First-principles data

With HSE06@PBE, we obtain for T2-MgAl2C2 (space group P-3m1) a theoretical band-gap energy of 2.50 eV.

With PBEsol, we obtain for ordered AlP0.75As0.25 (space group I-42m) a theoretical band-gap energy of 1.27 eV.

With GW (G0W0@PBE), we obtain for 2H-CSi (+2.4% uniaxial deformation along [1-100]) a theoretical band-gap energy of 3.11 eV. When unstrained CSi (2H, P63mc) is measured, the band gap is 3.2 eV.

With r2SCAN, we obtain for O4SiTi (space group Cmmm) a theoretical band-gap energy of 1.56 eV.

Calculations on a sheet of AuHO2 with PBE yield a theoretical band-gap energy of 1.34 eV.

Calculations on CdSnO3 (space group C2/m) (+0.8% biaxial strain in the (100) plane) with HSE06@PBE yield a theoretical band-gap energy of 2.24 eV. When unstrained CdSnO3 (Pnma) is measured, the band gap is 3.0 eV (powder).

With GW (G0W0@PBE), we obtain for ordered Sn0.5Si0.5O2 (space group Cmmm) (+1% strain along [001], no Poisson relaxation) a theoretical band-gap energy of 3.51 eV.

Calculations on ordered Sn0.25Si0.25Ge0.5 (space group R3m) ((10-10)-plane biaxial strain: +2%, cell clamped out of plane) with PW91 yield a theoretical band-gap energy of 0.00 eV.